Crystal, Space group, Case, Functional, Remark, Result, experimental value
CdZn4Te5, I-4, "temperature: 600, bands: hse06, carriers: electrons, doping: 19", phonons at Γ and the response to a field (r2SCAN), -, "static permittivity, as AMSET was given it 10.6; polar phonon's effective energy 24 meV", -
Ag2HgGeSe4, I-4, -, HSE, -, energy of formation -0.31 eV per atom, -
Sr3Ge2Sb4, P21/c, -, r2SCAN+rVV10, -, density 5.04 g/cm³; energy above competing phases 29 meV/atom; cohesive energy 3.56 eV/atom, -
SiTe2, R-3m, -, optB86b-vdW, -, net moment 0.00 μB per atom, -
InAsTe3, R3m, -, r²SCAN, -, electronic permittivity by r2SCAN 15.56, -
Ba2S3, I41md, -, r²SCAN, -, lattice thermal conductivity in its best direction at 300 K by the Boltzmann equation in r2SCAN 0.74 W/(m K), -
Na2ZnO2, P21/c, -, "strained cells' levels (r2SCAN, without spin-orbit coupling)", -, electrons' deformation potential 2.3 eV, -
Bi4Te3Se3, R3m, (10-17) surface, r2SCAN+rVV10, -, surface energy 0.48 J/m², -
MnZrO3, R-3, -, "Meep, on r2SCAN with the gap of HSE06", -, wire-grid extinction ratio at 248 nm 8.2 dB; wire-grid transmittance at 248 nm 74 %, -
TiSnO4, Cmmm, -, r²SCAN, -, electronic permittivity behind the polarons 5.24, -
AlSb2Te, P4/mmm, -, r2SCAN+rVV10, -, bulk modulus 60 GPa, -
TaMoN, P4/nmm, -, "the Boltzmann equation for a metal (r2SCAN, scaled by Ziman's formula, with PBEsol's spin-orbit correction)", -, "phonon-limited resistivity at 77 K by Ziman's formula in r2SCAN, with any correction for spin-orbit coupling 1.73 μΩ cm", -
Cd2Zn2TeS3, C2, -, perturbation theory (r2SCAN), -, "electronic permittivity, as AMSET was given it 6.1", -
WF6, Pnma, (001) surface, r2SCAN+rVV10, -, surface energy 0.14 J/m², -
MgTiN2, P2/c, -, Slack's formula on r2SCAN's elastic constants, -, lattice thermal conductivity at 300 K by Slack's formula 88.26 W/(m K), -
Bi3SbTe6, R-3m, -, phonons at Γ and the response to a field (r2SCAN+rVV10), -, "static permittivity, as AMSET was given it 88.6; polar phonon's effective energy 16 meV", -
MgCdSe2, P-4m2, temperature: 300, Boltzmann equation in the hybrid HSE06, -, "mean lattice thermal conductivity at 300 K by the Boltzmann equation in HSE06 8.22 W/(m K); lattice thermal conductivity in its worst direction at 300 K by the Boltzmann equation in HSE06 7.23 W/(m K); ratio of the best direction's lattice thermal conductivity to the worst's at 300 K by the Boltzmann equation in HSE06 1.21; mean width of the phonons, as a share of their frequency, at 300 K by the Boltzmann equation in HSE06 1.04 %; share of the lattice thermal conductivity that is tunnelling between modes at 300 K by the Boltzmann equation in HSE06 0.64 %", -
Er2O2Te, I4/mmm, -, r²SCAN, -, bulk modulus 92 GPa, -
AgGa2AsSe2, I-4m2, -, r2SCAN+rVV10, -, lattice thermal conductivity along a at 300 K by the Boltzmann equation in r2SCAN 2.24 W/(m K); lattice thermal conductivity along b at 300 K by the Boltzmann equation in r2SCAN 2.24 W/(m K); lattice thermal conductivity along c at 300 K by the Boltzmann equation in r2SCAN 0.71 W/(m K); free path beyond which half of the heat is carried at 300 K by the Boltzmann equation in r2SCAN 9.9 nm; mean lattice thermal conductivity with one isotope of each element at 300 K by the Boltzmann equation in r2SCAN 1.75 W/(m K); share of the heat-carrying phonons' scattering that is by four-phonon collisions at 300 K by the Boltzmann equation in r2SCAN 26.4 %, -
Mg3TeO6, R-3, -, r²SCAN, -, lattice thermal conductivity along a at 300 K by the Boltzmann equation in r2SCAN 8.33 W/(m K); lattice thermal conductivity along b at 300 K by the Boltzmann equation in r2SCAN 8.33 W/(m K); lattice thermal conductivity along c at 300 K by the Boltzmann equation in r2SCAN 8.34 W/(m K); free path beyond which half of the heat is carried at 300 K by the Boltzmann equation in r2SCAN 44.3 nm; mean lattice thermal conductivity with one isotope of each element at 300 K by the Boltzmann equation in r2SCAN 8.43 W/(m K); share of the heat-carrying phonons' scattering that is by four-phonon collisions at 300 K by the Boltzmann equation in r2SCAN 6.0 %, -
Sr4Zn, I4/mmm, -, r²SCAN, -, "resistivity at 300 K of a square wire 8 nm wide in r2SCAN, with any correction for spin-orbit coupling 34.1 μΩ cm; Drude lifetime of the electrons at 300 K in r2SCAN, with any correction for spin-orbit coupling 18.6 fs; phonon-limited resistivity at 77 K by Ziman's formula in r2SCAN, with any correction for spin-orbit coupling 6.05 μΩ cm; plasma energy in r2SCAN, with any correction for spin-orbit coupling 3.09 eV; rise of the phonon-limited resistivity with temperature at 300 K in r2SCAN, with any correction for spin-orbit coupling 0.341 % per K; ratio of the highest to the lowest resistivity by direction 1.49", -
YGa3N4, Cm, -, r²SCAN, -, net moment 0.00 μB per atom, -
Ga5P3Se3, Pmm2, "temperature: 300, grain: 20", GGA-PBEsol, -, lattice thermal conductivity in its best direction at 300 K by the Boltzmann equation in PBEsol 12.72 W/(m K); mean lattice thermal conductivity with one isotope of each element at 300 K by the Boltzmann equation in PBEsol 8.67 W/(m K); share of the heat-carrying phonons' scattering that is by four-phonon collisions at 300 K by the Boltzmann equation in PBEsol 20.0 %; free path beyond which half of the heat is carried at 300 K by the Boltzmann equation in PBEsol 54.3 nm; lattice thermal conductivity along a at 300 K by the Boltzmann equation in PBEsol 12.72 W/(m K); lattice thermal conductivity along b at 300 K by the Boltzmann equation in PBEsol 5.58 W/(m K), -
Lu2O2S, P-3m1, -, r²SCAN, -, static permittivity 13.7, -
Be3N2, P63/mmc, -, rev-vdW-DF2, -, volume 6.8 Å³ per atom, Be3N2 (Ia-3): volume 6.75 Å³/atom (diffraction)
CrAsO4, Pnma, -, r²SCAN, -, energy of formation -1.77 eV per atom, CrAsO4 (phase not stated): formation enthalpy -1062.1 kJ/mol (298.15 K)
Mg2Al2S5, P-3m1, -, r2SCAN+rVV10, -, bulk modulus 47 GPa, -
Ag2HgSnTe2Se2, C2, (1 1 0) surface, r2SCAN+rVV10, -, surface energy 0.37 J/m², -
TiRuO4, Cmmm, -, r²SCAN, -, largest atomic moment 1.05 μB; magnetisation 0.00 T; size of the spin polarisation at Fermi level 0.00 %; lead of parallel spins over the best other order -84 meV per magnetic atom, -
Ni2FeSbO6, R3, -, Boltzmann equation in r2SCAN+U, without scattering by spins, ratio of the best direction's lattice thermal conductivity to the worst's at 300 K by the Boltzmann equation in r2SCAN+U 1.03; lattice thermal conductivity in its worst direction at 300 K by the Boltzmann equation in r2SCAN+U 13.71 W/(m K); mean lattice thermal conductivity at 300 K by the Boltzmann equation in r2SCAN+U 13.86 W/(m K); mean lattice thermal conductivity in r2SCAN+U at 300 K in grains of 20 nm 4.18 W/(m K), -
La4MgMo2O12, P-1, -, r2SCAN+U, -, free path beyond which half of the heat is carried at 300 K by the Boltzmann equation in r2SCAN+U 36.1 nm; share of the heat-carrying phonons' scattering that is by four-phonon collisions at 300 K by the Boltzmann equation in r2SCAN+U 5.9 %; share of the lattice thermal conductivity in r2SCAN+U at 300 K that is left in grains of 50 nm 66 %, -
SrIr2In2, I4/mmm, (1 1 2) surface, r2SCAN+rVV10, -, surface energy 1.32 J/m², -